DFT results

r2SCAN meta-GGA run on AsSc₂Se (No. 123) finished: enthalpy of formation = -1.75 eV/atom
r2SCAN, from the optical spectrum run on N₃O₈Ti₇ (No. 12) finished: Drude plasma energy ħω_p = 2.90 eV
r2SCAN meta-GGA run on CuPSe₃Tl (No. 14) finished: enthalpy of formation = -0.29 eV/atom
HSE06 hybrid DFT run on B₃GdO₆ (No. 2) finished: calculated electronic band gap = 7.36 eV
G0W0@r2SCAN, with spin-orbit coupling where it matters, at 300 K run on Ca3YAlGeTe2O14 (C2/m), start: r²SCAN, carriers: holes finished: p-type DOS effective mass m_d* at the G₀W₀ level = 3.55 m0
Boltzmann equation in the hybrid HSE06 run on CaAs2O6 (P-31m), temperature: 300 finished: directionally averaged HSE06 κ_L at 300 K = 18.0 W/mK, min. principal κ_L (300 K, BTE, HSE06) = 7.50 W/mK, lattice thermal conductivity anisotropy ratio κ_max/κ_min at 300 K (BTE, HSE06) = 3.09, phonon ⟨Γ/ω⟩ at 300 K (HSE06, BTE) = 0.80 %, wave-like tunneling fraction of κ_L at 300 K from the Boltzmann transport equation with HSE06 = 2.00 %
Boltzmann equation in PET-MAD, on a structure that the potential relaxed and DFT didn't run on Cs3KPd2C4 (Cm), temperature: 300 finished: average lattice thermal conductivity at 300 K from the Boltzmann transport equation with a machine-learned potential = 1.99 W/mK, lattice thermal conductivity along the most conductive direction at 300 K from the Boltzmann transport equation with a machine-learned potential = 4.92 W/mK, lattice thermal conductivity along the least conductive direction at 300 K (BTE, machine-learned potential) = 0.52 W/mK, ratio of maximum to minimum directional lattice thermal conductivity at 300 K from the Boltzmann transport equation with a machine learning interatomic potential = 9.56, average isotopically pure lattice thermal conductivity at 300 K (BTE, machine-learning potential) = 2.17 W/mK, MLIP-BTE average phonon linewidth normalized by frequency at 300 K = 6.02 %
r2SCAN meta-GGA run on D023 HfAl3 (I4/mmm) finished: enthalpy of formation = -0.44 eV/atom [observed: formation enthalpy -148 kJ/mol (powder, 300 K, high-temperature direct drop calorimetry)]